Calculated properties

Crystal	Symmetry	System	Method	Remark	Result	measured
Ta3VRh4	#139	-	DFT-HSE06	without LO-TO splitting	highest phonon wavenumber at q = 0 (without LO–TO splitting) 236 cm⁻¹	-
RbKNaAs	P63mc	on the lattice of RbKNaSb	DFT-r2SCAN	-	wavenumber of the lowest-lying optical phonon at the Brillouin zone centre (negative if imaginary) 41.43 cm⁻¹	-
Nb6AlBi	#200	on the lattice of Nb6InBi	DFT-r2SCAN	-	DOS within ~0.2 eV of EF 1.289 states/eV per atom	-
RuPt	#123	+6.75% shear strain between [100] and [001]	PET-OMAD-S (machine-learned potential)	-	strain-induced change in total energy 40.12 meV/atom; shearing stress 13.54 GPa	-
ScInS2	#166	-1.5% biaxial strain in the (0001) plane	SCAN0	-	calculated smallest valence-to-conduction band gap at the same k-point 3.204 eV	-
AgNCO	#63	+1% biaxial strain in the (100) plane	r2SCAN+D3(BJ)	-	V/N 15 Å³/atom	-
Au2ZnSiO4	#82	on the lattice of Ag2ZnSiO4	r2SCAN+D3(BJ)	-	DOS within ~0.2 eV of EF 0.422 states/eV per atom	-
titanium diselenide	#227	-	DFT (LDA)	-	V/N 20 Å³/atom	TiSe2 (P-3m1): volume = 21.60 Å³/atom (diffraction)
La6N2Se3S	#5	-	r2SCAN+D4+SOC	-	DOS within ~0.4 eV of EF 0.426 states/eV per atom	-
BeZn3Te4	I-42m	-	r2SCAN+D3(BJ)	-	calculated Eg 2.3 eV	-
LaHfC	#59	-	DFT-r2SCAN	doubtful	total EPC strength λ 0.579; electronic mean free path at T = 300 K 2.777 nm	-
Hf2CoPtGe2	#156	-	DFT-r2SCAN	-	basal-plane ρe-ph at 300 K 48.10 uOhm cm; ρph(300 K) along c 116.2 uOhm cm; total EPC strength λ 0.328; electronic mean free path at T = 300 K 4.741 nm	-